Calculations on YAgZnP2 in P3m1 with PET-MAD-S 1.6 (machine-learned potential) yield a formation energy of -0.8 eV/atom.
With DFT (PBEsol), we obtain for TlAlTe2 in I4/mcm an elastic constant C13 of 17.48 GPa, an elastic constant C33 of 72.21 GPa, an elastic constant C44 of 19.49 GPa, a Poisson's ratio (Hill average) of 0.253, a longitudinal speed of sound in a polycrystal of 2.750 km/s and a transverse speed of sound in a polycrystal of 1.581 km/s.
Calculations on Na2FeO4 in Cmcm (moments aligned ferromagnetically) with LDA+U yield a magnetic moment of 0.3 μB/atom.
Calculations on a sheet of InSbTe3 with DFT (PBE) (remark: doubtful) yield an ionization potential of 4.9 eV.
With LAK, we obtain for alpha-RuP4 in P21/c a formation energy of -0.5 eV/atom.
With hybrid DFT (HSE06), we obtain for α-CuInSe2 a calculated band gap of 0.8 eV. As measured, it has a band gap of 1.01 eV (chalcopyrite, quoted experimental gap-composition relation).
With MACE-MPA-0 (machine-learned potential), we obtain for GeSi5 in C2/m (-3% uniaxial strain along [010]) a volume of 21 Å³/atom.
Calculations on a sheet of SbAsSeTe2 (keeping the SbScSeTe2 lattice) with DFT (PBE) yield an ionization potential of 5.0 eV.
With SevenNet-0 (machine-learned potential), we obtain for Pt3NiSi4 in Cmc21 (under biaxial strain of -2% in the (001) plane) a volume of 14 Å³/atom.
With r²SCAN+rVV10, we obtain for PdPtSe2 in R3m a volume of 20 Å³/atom.
Calculations on NbWSi4 in Amm2 (+2.25% (010) biaxial strain, out-of-plane dimension fixed) with PET-OMat-S (machine-learned potential) yield an energy relative to the unstrained cell of 16.89 meV/atom and a mean in-plane stress, positive in tension of 7.933 GPa.
Calculations on a sheet of YCI (uniaxially strained by +1% along a shortest lattice vector) with DFT (PBE) yield a work function of 4.4 eV.
With DFT (PBEsol), we obtain for VWSe4 in Cmmm (keeping the NbWSe4 lattice) a density of states within about 0.2 eV of the Fermi level of 0.854 states/eV per atom, a spin polarisation near the Fermi level of 14.20 % and a largest spin moment on one atom of 0.628 μB.
Calculations on PtSSe in C2/m (uniaxial strain ε = -0.5% along [001]) with optB88-vdW (remark: doubtful) yield a density of states within about 0.2 eV of the Fermi level of 0.122 states/eV per atom.
With DFT (r2SCAN), we obtain for MnFeCo2Pt2Ni2 in P4/mmm (+2.4% (001) biaxial strain, out-of-plane dimension fixed) a magnetic moment of 1.6 μB/atom.
Calculations on HfGe2SiO8 in Pm (under biaxial strain of +0.8% in the (001) plane) with r²SCANh yield a calculated band gap of 3.4 eV.